Simulation summary

[rVV10] CI₃F in Pnma, orthorhombic, at p = 6 GPa: calculated band gap = 1.35 eV
[rVV10] C₆H₉N₅Pd in P-1, triclinic, at p = 2 GPa: calculated band gap = 2.79 eV
[vdW-DF-cx] MnPt₂Fe in Pmmm, orthorhombic (remark: not the ground state): calculated band gap = 0.00 eV
[GGA-PBEsol] Ga₃Pt₂Y₂ in C2/m, monoclinic, keeping the Y₂Ni₂Ga₃ lattice: calculated band gap = 0.00 eV
[GGA-PBEsol] Ni₂VTiSi₄ in I4/mmm, tetragonal: calculated band gap = 0.00 eV
[HSE] AgAlO2 in Pna21, +0.5% biaxial strain in the (001) plane: calculated band gap = 2.39 eV [lab value: unstrained AgAlO2 (Pna21): band gap = 2.83 eV]
[r²SCAN] post-perovskite MgGeO3 in Cmcm: calculated band gap = 3.61 eV [lab value: MgGeO3 (Pbca): optical gap = 5.68 eV (polycrystal, 295 K, diffuse reflectance)]
[GGA-PBEsol] Cd₆S₂SeTe₃ in P3m1, trigonal, (10-10)-plane biaxial strain: -2.4%: calculated band gap = 0.00 eV
[HSE06+D3(BJ)] C₁₂H₁₂N₂Te₂ in P-1, triclinic, +2.4% strain along [001], no Poisson relaxation: calculated band gap = 2.15 eV
[HSE06+D3(BJ)] C7H3F2N in P21/m: calculated band gap = 4.45 eV
[rMS-RPBEl] CoAl3 in P63/mmc: calculated band gap = 0.00 eV
[SCAN+rVV10] Pd₂Pt₃Fe₂ in C2/m, monoclinic, UUD spin structure: calculated band gap = 0.00 eV
[TASK] InS in P63/mmc: calculated band gap = 2.11 eV [lab value: InS (orthorhombic, Pnnm): band gap = 2.07 eV (4.2 K)]
[LDA] NbMo6 in R-3m, +2.4% biaxial strain in the (0001) plane: calculated band gap = 0.00 eV
[PBEsol+DMFT] molybdenum diarsenide in Cmc2₁, orthorhombic, (001)-plane biaxial strain: +2%: calculated band gap = 0.00 eV [lab value: unstrained MoAs2 (C2/m): band gap = 0 eV (a metal, no gap)]
[AM05] okayamalite (Ca₂B₂SiO₇), +1% axial strain in the [100] direction: calculated band gap = 5.87 eV